With r²SCAN, we obtain for LiMnSnO4 (Imma) a net magnetic moment μ of 0.0 Bohr magnetons per atom. With GGA-PBEsol, we obtain for MnFeGe (P63/mmc) (-1% biaxial strain in the (0001) plane) a net magnetic moment μ of 0.9 Bohr magnetons per atom. Calculations on lacunar spinel V4GaSe8 (F-43m) with GGA-PBEsol yield a net magnetic moment μ of 0.4 Bohr magnetons per atom. Experimentally, V4GaSe8 (rhombohedral lacunar spinel, R3m) has a saturation moment per atom of 0.06462 μB (single crystal, in a saturating field, SQUID magnetometry). With GGA-PBE, we obtain for LaCeBr₆ (lanthanum cerium bromide) (P6̄, #174) a net magnetic moment μ of 0.1 Bohr magnetons per atom. With GGA-PBE, we obtain for a 2D sheet of HfVSe₂Te₂ (uniaxially strained by +1% along a shortest lattice vector) a net magnetic moment μ of 0.2 Bohr magnetons per atom. Calculations on FeNi intermetallic (Pm3̄m, #221) (using the FePd cell parameters) with GGA-PBE yield a net magnetic moment μ of 1.9 Bohr magnetons per atom. As measured, unstrained Fe0.5Ni0.5 (alloy, Fm-3m) has a saturation moment per atom of 1.56 μB (single crystal, 300 K, disordered, volume magnetization). Calculations on Ti₄FeIr₂Cu intermetallic (R3̄m, #166) with GGA-PBE yield a net magnetic moment μ of 0.1 Bohr magnetons per atom. With GGA-PBEsol, we obtain for dhcp Co (P6₃/mmc, #194) a net magnetic moment μ of 1.6 Bohr magnetons per atom. Experiment gives Co (phase not stated) a saturation moment per atom of 1.72 μB (at absolute zero). With GGA-PBEsol, we obtain for VSiC₂ (P3m1, #156) (using the NbSiC₂ cell parameters) (remark: doubtful) a net magnetic moment μ of 0.1 Bohr magnetons per atom. With r²SCAN, we obtain for honeycomb Na₂IrO₃ a net magnetic moment μ of 0.2 Bohr magnetons per atom. With GGA-PBE, we obtain for VO₂ (vanadium oxide) (I4/m, #87) a net magnetic moment μ of 0.3 Bohr magnetons per atom. With HSEsol, we obtain for Pb2FeNbO6 (P4/mmm) (+1.6% biaxial strain in the (001) plane) a net magnetic moment μ of 0.5 Bohr magnetons per atom. Calculations on MnCoF₂Cl₂ (Cmmm, #65) with GGA-PBEsol yield a net magnetic moment μ of 0.3 Bohr magnetons per atom. With r²SCAN, we obtain for Rb₂KNi₃F₉ (rubidium potassium nickel fluoride) (P4/mmm, #123) a net magnetic moment μ of 0.1 Bohr magnetons per atom. With GGA-PBE, we obtain for Fe2Co3Pd3 (Fmmm) a net magnetic moment μ of 1.5 Bohr magnetons per atom. Calculations on RePtSb (rhenium platinum antimonide) (F4̄3m, #216) with LDA yield a net magnetic moment μ of 0.2 Bohr magnetons per atom.